{"formula": "Nb1 Rh1", "sg": "No. 11", "xc": "r²SCAN", "volume [Å³ per atom]": 15.8, "observed": "Nb1 Rh1 (P4/mmm): volume 15.38 Å³/atom (diffraction)"}
{"formula": "InGa2As3", "sg": "P1", "case": "neutral Ga interstitial, 36-atom cell", "xc": "r²SCAN", "largest shift of a host atom [Å]": 0.135}
{"formula": "Pt2 Rh1 Ti3", "sg": "No. 123", "xc": "r²SCAN", "elastic constant C33 [GPa]": 335.6, "elastic constant C44 [GPa]": 78.50, "Poisson's ratio (Hill average)": 0.350, "longitudinal speed of sound in a polycrystal [km/s]": 5.082, "transverse speed of sound in a polycrystal [km/s]": 2.439, "elastic Debye temperature [K]": 330.3}
{"formula": "Ba2 Cu1 O4", "sg": "No. 139", "case": "neutral missing O atom (next to 1 Cu), 35-atom cell, chemical potentials of the pure elements", "xc": "GGA-PBEsol", "formation energy [eV]": 0.56}
{"formula": "C1 Se3 Ta3", "sg": "No. 148", "case": "freestanding sheet, 1L", "xc": "r²SCAN", "remark": "doubtful: it includes the strain energy of another functional's geometry", "formation energy [eV per atom]": -0.80}
{"formula": "ScHfP2", "sg": "R-3m", "xc": "optB88-vdW", "density of states within about 0.2 eV of the Fermi level [states/eV per atom]": 0.353, "mean Fermi velocity [10⁵ m/s]": 6.845}
{"formula": "Al2 In1 Zn2(100) surface", "sg": "No. 139", "case": "film thickness 7.9 Å", "xc": "GGA-PBEsol", "remark": "doubtful", "density of states within about 0.2 eV of the Fermi level [states/eV per atom]": 0.348}
{"formula": "Au6 Ba1 Si8", "sg": "No. 148", "case": "neutral interstitial Ne atom, 30-atom supercell", "xc": "GGA-PBEsol", "density of states within about 0.4 eV of the Fermi level [states/eV per atom]": 0.334}
{"formula": "Th2S2SeH2", "sg": "R-3m", "xc": "PET-OMat-S+D3(BJ) (machine-learned potential)", "remark": "without LO-TO splitting", "highest zone-center phonon frequency [cm⁻¹]": 1124}
{"formula": "Al3 La1 Sc2(110) surface", "sg": "No. 123", "case": "film thickness 12.2 Å", "xc": "mBEEF", "remark": "doubtful: it includes the strain energy of another functional's geometry", "surface energy [J/m²]": 1.07}
{"formula": "Cd5 Mg1 S2 Se4", "sg": "No. 146", "case": "Zn-for-Cd substitution (next to 1 S and 3 Se), substitution level 1/10", "xc": "GGA-PBEsol", "substitution energy [eV]": -0.21}
{"formula": "β-FeB(001) surface", "case": "film thickness 5.9 Å", "xc": "LDA", "remark": "doubtful: it includes the strain energy of another functional's geometry", "surface energy [J/m²]": 3.82}